Task: estimate the MACE-MPA-0 (machine-learned potential) result for Nb2Se3 [No. 11] ((100)-plane biaxial strain: +2.4%).
Answer: ΔE vs. the undeformed cell 9.462 meV atom⁻¹ and average in-plane stress (σxx + σyy)/2 (tensile > 0) 2.922 GPa

Task: estimate the TASK result for SnZnSSe [P3m1] (+3% biaxial strain in the (0001) plane, other dimensions held).
Answer: directionally averaged hole effective mass (harmonic mean) 0.615 m_0

Task: estimate the HSE06 result for Mn4GeC2As [No. 187].
Answer: DOS within ~0.2 eV of EF 0.379 states/eV per atom, electron spin polarization in an energy window around EF 13.33 % and maximum local spin moment 3.713 Bohr magnetons

Task: estimate the r2SCAN result for PbSn3Pd8 [No. 6].
Answer: mean atomic volume 17.2 Å^3/atom

Task: estimate the optPBE-vdW result for 6H-Ta2Ba4O9 [No. 176] (P = 4 GPa).
Answer: mean atomic volume 17.2 Å^3/atom
In the lab, Ta2Ba4O9 (P63/m) at ambient pressure shows a volume of 17.83 Å³/atom (diffraction).

Task: estimate the LDA+U result for TaNiSr2O6 [No. 225].
Answer: mean atomic volume 11.6 Å^3/atom

Q: What does r2SCAN+D3(BJ) give for Cd2TeCl2 [No. 164]?
A: The ΔHf is -0.92 eV atom⁻¹.

Q: What does v2-sregTM give for Ti5Si [No. 155] (P = 2.5 GPa)?
A: The computed band gap is 0.00 eV.

Q: What does rSCAN give for Sn3In2Mg3 [No. 71] (remark: doubtful: it includes the strain energy of another functional's geometry)?
A: The ΔHf is -0.05 eV atom⁻¹.

Q: What does rev-vdW-DF2 give for hafnium pentatelluride (HfTe5) [No. 63] (uniaxial strain ∥ [100]: -1.5%)?
A: The mean atomic volume is 33.0 Å^3/atom.
When unstrained HfTe5 (Cmcm) is measured, the volume is 32.95 Å³/atom (diffraction).

Task: estimate the r2SCAN+SOC result for V4Ti3Nb2 [No. 164] ((0001)-plane biaxial strain: +2%).
Answer: computed band gap 0.00 eV

Task: estimate the r2SCAN result for CsTlSe [P4/nmm].
Answer: median photon energy of the optical transitions 4.018 eV